DFT results

Formula, Space group, System, Theory, Result, experiment
Li3Pd2, I4/mmm, -, r2SCAN+D4, bulk modulus K 54 GPa, -
ordered Mn2In0.5Al2.5, P4/nmm, -, r2SCAN, net magnetic moment μ 0.00 μB/atom, -
arsenic anhydride, P2_1/c, -, r2SCAN, volume 11.4 Å³/atom, As2O5 (P212121): volume 12.07 Å³/atom (diffraction)
Sr6WO6F6, R-3, -, r2SCAN+rVV10, formation energy from the elements -3.58 eV/atom, -
ordered RuTe0.5S1.5, R3, -, HSE06, theoretical band gap 1.34 eV, -
Rh5Ge3, P-3m1, -, r2SCAN, ρ 10.14 g/cm³; decomposition energy ΔEd (compound minus competing phases) 72 meV/atom; cohesive energy per atom 5.28 eV/atom; DOS(EF) 0.54 per eV per atom, Rh5Ge3 (Pbam): density 10.7 g/cm³
RbGdO2, R-3m, -, an estimate of Ce³⁺'s light (PBEsol ΔSCF and a learned potential's force constants), estimated Ce³⁺ Stokes shift 0.28 eV; estimated spectral width of each of the two luminescence bands of trivalent cerium at room temperature 228 meV, -
SrB5C2N2H3, Cmc2_1, -, "a calculation of effective masses (r2SCAN on HSE06's structure, without spin-orbit coupling)", "direction-averaged hole mass 0.78 m_e; effective hole mass mh* along the direction of smallest mass 0.43 m_e; m*_DOS,h 3.03 m_e; VB1–VB2 splitting at the VBM 0.53 eV; smallest energy separation to the next band among states near the valence band maximum 0.40 eV; splitting between the spin-up and spin-down valence band maxima 0.00 eV", -
WNiB, Pnma, "(210) slab, spin polarization neglected", r2SCAN, work function φ 5.01 eV, -
Sr3Sc2O6, I4/mmm, -, HSE06, theoretical smallest valence-to-conduction band separation at the same k-point 4.05 eV; theoretical Eg^SOC 4.05 eV, -
Ni3Ga2Al, P-6m2, -, r2SCAN, G-modulus 85 GPa; Young's modulus 213 GPa, -
SrAu5, P6/mmm, -, r2SCAN, ρ 13.93 g/cm³; decomposition energy ΔEd (compound minus competing phases) -36 meV/atom; cohesive energy per atom 3.64 eV/atom; DOS(EF) 0.34 per eV per atom, -